r2SCANh+SOC gives a neutral vacancy on the S sublattice (site 4 of 8) in Sn$_{3}$Pt$_{2}$S$_{8}$Se$_{2}$ [P3m1] (supercell of 60 atoms) a computed largest spacing between adjacent energy levels near the Fermi level of 0.744 eV and a computed E$_{LUMO}$ − E$_{HOMO}$ of 0.744 eV.
r2SCAN50 gives GeSb$_{2}$Se$_{2}$Te$_{2}$ [Cm] a computed largest spacing between adjacent energy levels near the Fermi level of 1.720 eV and a computed E$_{LUMO}$ − E$_{HOMO}$ of 1.720 eV.
r²SCAN predicts that Cd replacing Ga in AgGaSeTe [I2$_{1}$2$_{1}$2$_{1}$] (1 out of 8) has a computed largest spacing between adjacent energy levels near the Fermi level of 0.754 eV and a computed E$_{LUMO}$ − E$_{HOMO}$ of 0.000 eV.
GGA-PBEsol predicts that As substituting for Zn in ZnAl2O4 spinel [Fd-3m] (1 in 4) (remark: doubtful) has a computed largest spacing between adjacent energy levels near the Fermi level of 1.075 eV.
r²SCAN gives Na replacing In in TlSe-type InGaTe$_{2}$ [I4/mcm] (1 out of 8) a computed largest spacing between adjacent energy levels near the Fermi level of 0.384 eV and a computed E$_{LUMO}$ − E$_{HOMO}$ of 0.384 eV.
HSE gives P substituting for Se (site 2 of 6) in MgCd2Se3 [Cm] (1 in 12) (remark: doubtful: the run may have ended in a false, metastable or unconverged electronic or spin state) a computed largest spacing between adjacent energy levels near the Fermi level of 1.719 eV, a total magnetic moment per cell of 0.000 μ_B and a largest on-site spin moment of 0.000 μ_B.
Measurements on undoped SrSnO3 (Pnma) find a band gap of 4.1 eV. vdW-DF-cx gives In replacing Sn in orthorhombic strontium stannate [Pnma] (25% In substitution) (remark: doubtful: the moment doesn't fit the electron count, so bands are partly filled on this k-mesh) a computed largest spacing between adjacent energy levels near the Fermi level of 2.056 eV and a computed E$_{LUMO}$ − E$_{HOMO}$ of 0.000 eV.
HSE predicts that CdZn$_{3}$Se$_{2}$Te$_{2}$ [P3m1] has a computed largest spacing between adjacent energy levels near the Fermi level of 0.862 eV and a computed E$_{LUMO}$ − E$_{HOMO}$ of 0.862 eV.
In the lab, undoped BP (adamantine, F-43m) shows a band gap of 2.0 eV (300 K). r2SCAN+rVV10 gives Te replacing B in zincblende boron phosphide [F$\bar{4}$3m] (1 out of 27) (remark: doubtful: the moment doesn't fit the electron count, so bands are partly filled on this k-mesh) a computed largest spacing between adjacent energy levels near the Fermi level of 0.407 eV and a computed E$_{LUMO}$ − E$_{HOMO}$ of 0.000 eV.
DFT-LDA predicts that two-layer pseudowollastonite (calcium metasilicate) [C2/c] has a computed largest spacing between adjacent energy levels near the Fermi level of 4.651 eV and a computed E$_{LUMO}$ − E$_{HOMO}$ of 4.651 eV.
r2SCAN+rVV10 gives Ag replacing Ni in α-K$_{3}$NiO$_{2}$ (1 out of 4) a computed largest spacing between adjacent energy levels near the Fermi level of 0.804 eV and a computed E$_{LUMO}$ − E$_{HOMO}$ of 0.804 eV.
DD-RSH-CAM predicts that neutral antisite Mn on the Ge sublattice in YMnGeO$_{5}$ [P$\bar{1}$] (supercell of 32 atoms) has a computed largest spacing between adjacent energy levels near the Fermi level of 3.407 eV, a computed E$_{LUMO}$ − E$_{HOMO}$ of 3.407 eV, a total magnetic moment per cell of 5 μ_B and a largest on-site spin moment of 3.575 μ_B.
r²SCAN predicts that a neutral vacancy on the S sublattice (next to 2 Cd, 1 Mg and 1 Zn) in MgCdZnS$_{3}$ [Cm] (supercell of 36 atoms) has a computed largest spacing between adjacent energy levels near the Fermi level of 2.443 eV and a computed E$_{LUMO}$ − E$_{HOMO}$ of 2.443 eV.
optPBE-vdW gives CdPdPt$_{2}$O$_{6}$ [Cmmm] a computed largest spacing between adjacent energy levels near the Fermi level of 0.474 eV and a computed E$_{LUMO}$ − E$_{HOMO}$ of 0.474 eV.
In the lab, undoped V2O5 (Pmmn) shows a band gap of 2.1 eV. HSE gives Zr substituting for V in α-V2O5 [Pmmn] (1 in 8) (remark: doubtful: it relaxed to a cell whose proportions differ from the given one's by over 8%) a computed largest spacing between adjacent energy levels near the Fermi level of 3.146 eV, a computed E$_{LUMO}$ − E$_{HOMO}$ of 3.146 eV, a total magnetic moment per cell of 1 μ_B and a largest on-site spin moment of 0.843 μ_B.
HSE predicts that Cu$_{2}$CdSnSeTe$_{3}$ [Cm] (remark: doubtful) has a computed largest spacing between adjacent energy levels near the Fermi level of 0.659 eV.